Computed values

[PBEsol] Na₄BN₂Cl (space group No. 123), in the unit cell of Ag₄BN₂Cl: mean nearest-neighbor separation = 1.952 Å, average distance from the Na site to its 2 nearest neighbors = 2.213 Å
[PBEsol] TiHfO4 (space group Cmmm), +1.6% biaxial strain in the (001) plane: maximum first-shell bond length around oxygen = 2.124 Å, out-of-plane strain normal to (001) = -0.984 %
[PBEsol] Mg₂N₂O₇ (space group No. 12): electron effective mass m* = 0.68 m0
[SevenNet-0 (machine-learned potential)] Ga₃PSb₂ (space group No. 119), in the unit cell of In₃PSb₂: lowest ω_opt(Γ) (< 0 if imaginary) = 52.50 1/cm
[PET-MAD-S 1.6 (machine-learned potential)] Sc₃InGa₂N₆ (space group No. 5): E_form = -1.12 eV per atom
[WC] LiPd (space group No. 187): cell volume per atom = 13.5 Å3/atom; vs measured: volume 13.85 Å³/atom (diffraction)
[LDA] InScZnO₄ (space group No. 160), uniaxial [112̄0] strain of +1%: electron effective mass m* = 0.26 m0
[SevenNet-l3i5 (machine-learned potential)] Mg2SnSiN4 (space group I-4), -3% biaxial strain in the (001) plane: cell volume per atom = 12.2 Å3/atom
[PBEsol] ordered In₀.₅Ga₀.₅P (space group No. 156): cell volume per atom = 22.7 Å3/atom
[PBE] ordered Mg₀.₂₅Zn₀.₇₅O (space group No. 156), (0001) plane strained biaxially by +1%, remaining dimensions unchanged: energy difference ΔE with respect to the unstrained lattice = 2.175 meV/atom, average in-plane normal stress (+ tensile, − compressive) = 2.808 GPa
[PBE] Ag₂CeAs₂ (space group No. 164): calculated band gap = 0.39 eV
[PBE] MgAg₂SnS₄ (space group No. 82): hole eff. mass (directional harmonic avg.) = 0.388 m0
[RPBE] VPtSe4 (space group C2/m), -1.6% biaxial strain in the (100) plane: magnetic moment = 0.20 μB/atom
[PBE] ordered Ru₂Ge₀.₅Si₀.₅ (space group No. 187): cell volume per atom = 13.8 Å3/atom
[SevenNet-l3i5 (machine-learned potential)] YAuCu₄ (space group No. 216): lowest ω_opt(Γ) (< 0 if imaginary) = 72.05 1/cm
[PBE+rVV10L] Mg₅ZnO₆ (space group No. 187): calculated band gap = 2.64 eV
[PBE] SrMgNi (space group No. 62): unit cell dimension a = 7.537 Å, b = 4.326 Å, c = 8.751 Å
[PW91] ordered HgSe₀.₅Te₀.₅ (space group No. 123): DOS within ~0.2 eV of EF = 0.531 states/eV per atom, ⟨vF⟩ = 6.939 10⁵ m/s
[HSE06@PBE] YBiIn2O6 (space group P-3m1), +1.5% biaxial strain in the (0001) plane: calculated lowest direct band-gap energy E_dir = 3.742 eV
[PBEsol] Sn4SSe2Te (space group Pmm2), +2% biaxial strain in the (001) plane: maximum first-shell bond length around tin = 3.202 Å, out-of-plane strain normal to (001) = -1.444 %
[PET-OMat-S (machine-learned potential)] TaVC₂ (space group No. 187): second-order elastic constant C44 = 119.8 GPa, VRH Poisson's ratio = 0.352
[r2SCAN] ZrHfN (space group No. 31), in the unit cell of ZrTiN: calculated band gap = 0.00 eV
[PBE] AuCuSn₂ (space group No. 164), uniaxial [0001] strain of +3.6%: DOS within ~0.2 eV of EF = 0.334 states/eV per atom, ⟨vF⟩ = 11.42 10⁵ m/s
[PBE+D3(BJ)] orthorhombic CdP₂ (remark: doubtful: it includes the strain energy of another functional's geometry): E_form = -0.09 eV per atom
[PBEsol] Sr2PbMoO6 (space group Fm-3m): cell volume per atom = 15.5 Å3/atom
[LDA] ordered InP₀.₅Sb₀.₅ (space group No. 156): E_form = -0.10 eV per atom
[MACE-MPA-0 (machine-learned potential)] MgTiO₃ (space group No. 140): highest zone-center phonon frequency of the computed cell = 882.9 1/cm
[PBE] PbHfCSn (space group P3m1) (remark: doubtful: it includes the strain energy of another functional's geometry): E_form = 0.09 eV per atom
[PET-OMat-S (machine-learned potential)] AsNbO₄ (space group No. 65): lowest ω_opt(Γ) (< 0 if imaginary) = -240.6 1/cm
[PBE+D3(BJ)] ordered MoS₁.₅Te₀.₅ (space group No. 156), uniaxial [0001] strain of +1.5%: unit cell dimension a = 3.228 Å, c = 12.64 Å, theoretical density = 6.049 g/cc, mean nearest-neighbor separation = 2.459 Å, shortest S–neighbor distance in the first coordination shell = 2.398 Å, maximum first-shell bond length around sulfur = 2.421 Å
[rev-vdW-DF2] SnCdO₂ (space group No. 8): unit cell dimension a = 5.271 Å, b = 4.756 Å, c = 10.35 Å, theoretical density = 6.755 g/cc, mean nearest-neighbor separation = 2.188 Å, β (conventional cell) = 94.49 deg
[PBEsol] CdZn4S5 (space group R3m) (remark: without LO-TO splitting): ω_max(Γ) = 344 1/cm